Simulation summary

r²SCAN run on ferroelectric LiNbO3 in R3c, -2% uniaxial strain along [1-100] finished: lowest optical phonon at the zone centre (negative if imaginary) = 158.2 cm⁻¹, mean electronic relative permittivity = 4.907, long-wavelength refractive index (mean over directions) = 2.215 [measured: unstrained LiNbO3 (R3c): electronic permittivity 4.5 (single crystal, at 1060 nm, square of refractive index at 1.06 um), refractive index 2.2 (at 1060 nm, 298 K)]
CHGNet 0.3.0 (machine-learned potential) run on LiZnN in F-43m finished: lowest optical phonon at the zone centre (negative if imaginary) = 253.2 cm⁻¹
r²SCAN run on KLuS₂ (potassium lutetium sulfide) in R3̄m, No. 166 finished: lowest optical phonon at the zone centre (negative if imaginary) = 106.8 cm⁻¹
PET-OMat-S (machine-learned potential) run on CuPt-ordered Ga₀.₅Al₀.₅As, +3% uniaxial strain along [1-100], other dimensions held finished: lowest optical phonon at the zone centre (negative if imaginary) = 66.04 cm⁻¹
PBE run on ordered In₀.₅Al₀.₅Sb in R3m, No. 160, +2.25% shear strain between [1-100] and [0001] finished: lowest optical phonon at the zone centre (negative if imaginary) = 40.36 cm⁻¹
MACE-MPA-0 (machine-learned potential) run on Fe5Pd in P-3m1 (remark: not the ground state) finished: lowest optical phonon at the zone centre (negative if imaginary) = -67.93 cm⁻¹
RPBE run on NbRu₂Pt in Fm3̄m, No. 225 finished: lowest optical phonon at the zone centre (negative if imaginary) = 97.10 cm⁻¹
MACE-MPA-0 (machine-learned potential) run on GdInGa₂O₆ in Cm, No. 8 finished: lowest optical phonon at the zone centre (negative if imaginary) = 58.35 cm⁻¹
r2SCAN+rVV10 run on Hf₃SSe₅ in P3m1, No. 156, at 4 GPa finished: lowest optical phonon at the zone centre (negative if imaginary) = 27.89 cm⁻¹
LDA run on B₂NP in P6̄m2, No. 187 finished: lowest optical phonon at the zone centre (negative if imaginary) = -291.1 cm⁻¹
LDA run on SnSi₅ in P3m1, No. 156, +3.6% shear strain between [0001] and [11-20] finished: lowest optical phonon at the zone centre (negative if imaginary) = 64.21 cm⁻¹
PET-OMat-S (machine-learned potential) run on RhO2, sheet, -2% biaxial strain in its plane finished: lowest optical phonon at the zone centre (negative if imaginary) = 476.3 cm⁻¹
PBEsol run on Rb₂BiNbO₆ in Fm3̄m, No. 225 finished: lowest optical phonon at the zone centre (negative if imaginary) = 127.6 cm⁻¹
MACE-MPA-0 (machine-learned potential) run on ordered RuGe₀.₁₂₅Si₀.₈₇₅ in R3, No. 146 finished: lowest optical phonon at the zone centre (negative if imaginary) = 118.7 cm⁻¹
PBEsol run on Ba₂GaSbO₆ in P4/mmm, No. 123 finished: lowest optical phonon at the zone centre (negative if imaginary) = 101.1 cm⁻¹
PBEsol run on SiO₂ (silica) in Ama2, No. 40, +2% biaxial strain in the (100) plane finished: lowest optical phonon at the zone centre (negative if imaginary) = 37.83 cm⁻¹, mean electronic relative permittivity = 2.163, long-wavelength refractive index (mean over directions) = 1.471 [measured: unstrained SiO2 (quartz, P3121): refractive index 1.5442 (at 589 nm, 293 K); unstrained SiO2 (α-quartz, P3121): electronic permittivity 2.4]
SevenNet-0 (machine-learned potential) run on Ta2CN in P-6m2, +2.4% uniaxial strain along [0001] finished: lowest optical phonon at the zone centre (negative if imaginary) = 83.30 cm⁻¹
PBE+D3(BJ) run on GaS (gallium(II) sulfide) in P6̄m2, No. 187, on the lattice of GaSe finished: lowest optical phonon at the zone centre (negative if imaginary) = 14.43 cm⁻¹
PBE run on 2H-silicon carbide finished: lowest optical phonon at the zone centre (negative if imaginary) = 257.2 cm⁻¹, mean electronic relative permittivity = 7.078, long-wavelength refractive index (mean over directions) = 2.660, birefringence (extraordinary less ordinary index) = 0.069 [measured: electronic permittivity 6.51 (in the basal plane, long-wavelength limit of Cauchy fit to measured indices), refractive index 2.6686 (2H, at 500 nm); SiC (hexagonal (synthetic moissanite), P63mc): size of the birefringence 0.043 (single crystal, at 589 nm)]
PBE+D3(BJ) run on BiAsSeTe₂ in R3m, No. 160 finished: lowest optical phonon at the zone centre (negative if imaginary) = 47.09 cm⁻¹
SevenNet-l3i5 (machine-learned potential) run on NaBiZr₂O₆ in P4/mmm, No. 123 finished: lowest optical phonon at the zone centre (negative if imaginary) = -178.0 cm⁻¹
PBEsol run on CdMg₃S₃Se in P3m1, No. 156 finished: lowest optical phonon at the zone centre (negative if imaginary) = 38.45 cm⁻¹, mean electronic relative permittivity = 4.746, long-wavelength refractive index (mean over directions) = 2.179, birefringence (extraordinary less ordinary index) = 0.000
PBEsol run on ZnGeN₂ (zinc germanium nitride) in P3m1, No. 156, +0.75% biaxial strain in the (0001) plane finished: lowest optical phonon at the zone centre (negative if imaginary) = 118.7 cm⁻¹
PBEsol run on Pb₂ZrSnO₆ in Amm2, No. 38 finished: lowest optical phonon at the zone centre (negative if imaginary) = -63.79 cm⁻¹